## L10 IrTi
LDA results
atomic volume: 14.3 Å^3/atom
observed: volume = 15.21 Å³/atom (diffraction)

## BaF₆Se in C2, on the lattice of BaSF6
HSE12s results
theoretical minimum direct energy gap: 6.465 eV
median photon energy hν for optical transitions: 11.88 eV

## CCr₂N₂Nb₂ in Imm2
GGA-PBEsol results
remark: doubtful
magnetic moment per atom: 0.19 μB/atom

## AlFe₃GeSi in P4/mmm
GGA-PBEsol results
density of states within about 0.4 eV of the Fermi energy: 0.695 states/eV per atom

## C₁₂H₁₈Cd₂Cl₄N₆S₂ in P1̄
rVV10 results
theoretical minimum direct energy gap: 3.019 eV

## FeGa₃ in P4₂/mnm, +1.5% uniaxial strain along [100], other dimensions held
GGA-PBEsol results
electron effective mass: 0.93 m₀

## CsF₆InZn in P312
PET-MAD-S 1.6+D3(BJ) (machine-learned potential) results
softest optical mode frequency at q = 0 (negative if unstable): 64.73 cm-1

## C3H3IN2O3 in P21/m, at 3 GPa
r2SCAN+D3(BJ) results
unit-cell parameter a: 6.463 Å
lattice parameter b: 5.944 Å
lattice parameter c: 7.080 Å
density ρ: 3.074 g/cm3
⟨d_NN⟩: 1.286 Å
shortest H nearest-neighbour distance: 1.080 Å

## C₄MoW₂Zr in P2/m
r²SCAN results
E_f: -0.17 eV atom⁻¹

## Fe2S3N in Cc
r2SCAN+rVV10 results
E_f: -0.29 eV atom⁻¹

## Ga2B2P3Sb in R3m, +3% biaxial strain in the (0001) plane
HSE results
unit-cell parameter a: 3.767 Å
lattice parameter c: 35.88 Å
density ρ: 4.246 g/cm3
⟨d_NN⟩: 2.137 Å
shortest Ga nearest-neighbour distance: 2.331 Å
longest Ga–X distance (X = first-shell neighbor): 2.353 Å

## Pt3Ni2 in P-1, no spin
LDA results
remark: doubtful: it includes the strain energy of another functional's geometry
E − E(FM start): -16.40 meV per Ni atom

## AlIn₄P₄Sb in Imm2, -1.5% biaxial strain in the (001) plane
PET-MAD-S 1.6 (machine-learned potential) results
strain energy per atom: 3.111 meV per atom
mean in-plane stress σ_∥ (positive = tensile): -1.280 GPa

## MnO₄Zr in P2₁/c
r²SCAN results
shortest O nearest-neighbour distance: 1.863 Å
longest O–X distance (X = first-shell neighbor): 2.125 Å

## B₄Ta₃W in Cm, Cm order
GGA-PBEsol results
atomic volume: 10.9 Å^3/atom

## CuPdS₆Sn₂ in Cm
BEEF-vdW results
remark: doubtful: it includes the strain energy of another functional's geometry
E_f: -0.30 eV atom⁻¹

## Ni₉TiYZr in R3m
HSE results
density of states within about 0.4 eV of the Fermi energy: 0.634 states/eV per atom

## Br₄C₆O₆Ru₂ in C2/m
HSE06+D3 results
remark: doubtful
electron effective mass: 3.36 m₀

## NiAs-type MoN, +3.6% shear strain between [11-20] and [1-100]
LDA results
density of states within about 0.2 eV of the Fermi energy: 0.456 states/eV per atom
average Fermi velocity: 7.051 10⁵ m/s
strain energy per atom: 7.728 meV per atom
shear stress component: 7.193 GPa

## Al₄CoNiRh₂ in P4/mmm
LDA results
theoretical energy band gap: 0.00 eV

## BrCl₅Cs₂Pb in I4mm
GGA-PBEsol results
remark: without LO-TO splitting
highest-frequency Γ mode without LO–TO splitting: 262 cm-1

## Lu3Co2Zn in P4/mmm
HSE results
remark: doubtful
bulk modulus B: 69 GPa

## Sr3B2O6 in R-3c
GGA-PBEsol results
Voigt–Reuss–Hill shear modulus: 28.16 GPa
Hill-averaged Young's modulus: 75.74 GPa
elastic constant C11: 193.4 GPa
elastic constant C12: 106.0 GPa
elastic constant C13: 42.52 GPa

## C₂TiV₂ in Immm
r²SCAN results
E_f: -0.78 eV atom⁻¹

## Al₃Co₂Fe in I4/mmm, I4/mmm order with 67% unlike pairs
r²SCAN results
bulk modulus B: 199 GPa

## AsCa₂Cs₂P in I4̄m2
r²SCAN results
electron effective mass: 0.55 m₀

## C₃N₂NbRu₄ in R3̄m
r²SCAN results
theoretical energy band gap: 0.00 eV

## NiSi₂Ti in P4/mmm
r²SCAN results
E_f: -0.48 eV atom⁻¹

## Mo₅Nb₂ in C2/m, +3% biaxial strain in the (001) plane
HSE results
atomic volume: 16.6 Å^3/atom

## RhCuIn3 in I4mm
PET-OMat-S (machine-learned potential) results
elastic constant C11: 86.21 GPa
elastic constant C12: 60.01 GPa
elastic constant C13: 61.69 GPa
elastic constant C33: 95.76 GPa
elastic constant C44: -368.7 GPa

## CAsF5N2OTe2 in P21/c
HISS results
theoretical energy band gap: 2.36 eV

## Co₅IrNi in Cmcm
HSE results
magnetic moment per atom: 1.60 μB/atom